DFT results

When Nb8Ti4Zn3MgPb16O48 (Cm) is calculated with DFT (r2SCAN), the computed bandgap energy is 1.89 eV.

When V16CoSi7O56 (R-3) is calculated with hybrid DFT (HSE06), the computed bandgap energy is 2.24 eV.

When yttrium platinum antimonide (F-43m) is calculated with r2SCANh, the computed bandgap energy is 0.92 eV. Experiment gives it a band gap of 0.16 eV (high-temperature resistivity).

When ZnZr2As (P2_1/m) is calculated with DFT (r2SCAN), the computed bandgap energy is 0.00 eV.

When PdAg2F5 (C2/c) is calculated with hybrid DFT (HSE06), the computed bandgap energy is 2.73 eV.

When K2MgSnTe4 (I-42m) is calculated with hybrid DFT (HSE06), the computed bandgap energy is 1.62 eV.

We ran hybrid DFT (HSE06) on GdLiTe2 (R-3m) and found that its computed bandgap energy is 1.50 eV.

We ran hybrid DFT (HSE06) on ZnYPO (R-3m) and found that its computed bandgap energy is 2.04 eV.

We ran hybrid DFT (HSE06) on RbNaTiO3 (C2/c) and found that its computed bandgap energy is 5.38 eV.

We ran hybrid DFT (HSE06) on bismuth tantalate (Pnna) and found that its computed bandgap energy is 4.44 eV. Experimentally, BiTaO4 (P-1) has a band gap of 2.77 eV (powder, UV-visible diffuse reflectance).

When HgCu2Se3 (R3m) is calculated with hybrid DFT (HSE06), the computed bandgap energy is 0.00 eV.

We ran hybrid DFT (HSE06) on In2ZnCu2S5 (C222_1) and found that its computed bandgap energy is 1.53 eV.

When InSb3O6 (R-3) is calculated with hybrid DFT (HSE06), the computed bandgap energy is 3.41 eV.

We ran r2SCANh on rock-salt CaO (Fm-3m) (no spin) and found that its computed bandgap energy is 5.08 eV. When CaO (rock-salt, Fm-3m) is measured, the band gap is 7.09 eV.

We ran r2SCAN+U on Ga2Sr3O6 (R-3c) and found that its computed bandgap energy is 3.55 eV.

When Bi2Ti4O11 (C2/c) is calculated with an optimally tuned hybrid with spin-orbit coupling, the computed bandgap energy is 3.81 eV. When Bi2Ti4O11 (C2/c) is measured, the optical gap is 3.24 eV (monoclinic, powder, UV-Vis diffuse reflectance).